Simulation summary

1. CCoCr2Ir (No. 12): MS-PBEl calculated energy gap 0.00 eV
2. ordered Ge0.75Si0.25C (No. 8): PBEsol (remark: doubtful: the gap is so narrow that the bands may be crossed or inverted) calculated energy gap 0.08 eV
3. In2BiSbO8 (Immm): HSE06 calculated energy gap 1.25 eV
4. AsO8SbSrZr (No. 8): PBE0-1/3 calculated energy gap 6.46 eV
5. Co2Ga3RhZr3, slab model of the (10-10) surface, slab thickness of about 12 Å, indexed in the ordered cell, Co atoms nearest the surface replaced with Mn: r²SCAN calculated energy gap 0.00 eV
6. Ru2AuAl3 (P4/mmm): PBEsol+DMFT calculated energy gap 0.00 eV
7. Ge10PbS2Se10Sn (No. 8): SCAN+rVV10 calculated energy gap 0.21 eV
8. CdGeO3 ilmenite (R-3): r²SCAN calculated energy gap 2.23 eV
9. CsAu2P (Cmcm), (010) surface, 7.2 Å film: r²SCAN calculated energy gap 1.30 eV
10. PuIn (P4/mmm), (110) surface, 8.8 Å film: HSE06 calculated energy gap 0.00 eV
11. CaI6Sr2 (No. 12): TASK calculated energy gap 5.43 eV
12. SrAgGa6 (P4/mmm): HSE06 calculated energy gap 0.00 eV
13. AsBa2Pt6Si (No. 166), (11-20)-oriented surface, 10.0 Å thick: PBEsol calculated energy gap 0.00 eV
14. dihafnium silicide (No. 140): r2SCAN+SOC calculated energy gap 0.00 eV
15. Mg3SeTe2 (No. 9), (010)-oriented surface, 20.0 Å thick: HSE06 calculated energy gap 3.22 eV
16. 9R elemental lithium, (0001)-oriented surface, 7.4 Å thick: HSE06 calculated energy gap 0.00 eV [expt.: bulk Li (R-3m): band gap 0 eV (a metal, no gap)]
17. Mg3La3Ir2Au (P-62m), (10-10) surface, 19.6 Å film: HISS calculated energy gap 0.00 eV
18. Ca4MgTe5 (R-3m), (11-20) surface, 4.4 Å film: LDA calculated energy gap 2.09 eV
19. Au5LaY4 (No. 123), (110)-oriented surface, 7.5 Å thick: HISS calculated energy gap 0.00 eV
20. S2Se2TiZr (No. 12): BEEF-vdW calculated energy gap 0.00 eV
21. Zr6PdTe2 (P-62m), (10-10) surface, 13.3 Å film: r²SCAN calculated energy gap 0.00 eV
22. CoIr2Zn (No. 99): PBEsol+DMFT calculated energy gap 0.00 eV
23. Ba2BiCa2SSb (No. 107), (100)-oriented surface, 13.0 Å thick: PBEsol calculated energy gap 0.00 eV
24. Ag3CuLa4 (No. 123), (110)-oriented surface, 13.1 Å thick: PBEsol calculated energy gap 0.00 eV
25. Co2LiGe (P4/mmm): HSEsol calculated energy gap 0.00 eV
26. InBiS (C2/m), sheet, 5 layers: vdW-DF-cx calculated energy gap 0.69 eV
27. tetragonal silicon(IV) sulfide (No. 122): vdW-DF3-opt2 calculated energy gap 2.83 eV
28. Al10Co4TaTi (No. 12): HISS calculated energy gap 0.00 eV
29. Cd6SSe4Te (No. 21): M06-SX calculated energy gap 1.52 eV
30. manganese tetraboride, slab model of the (010) surface, film thickness ~11 Å: HISS calculated energy gap 0.00 eV
31. AsAu2PSr2 (No. 187): TASK calculated energy gap 0.00 eV
32. Ca2PbBr6 (P-31m), (10-10) surface, 18.9 Å film: PBEsol calculated energy gap 3.56 eV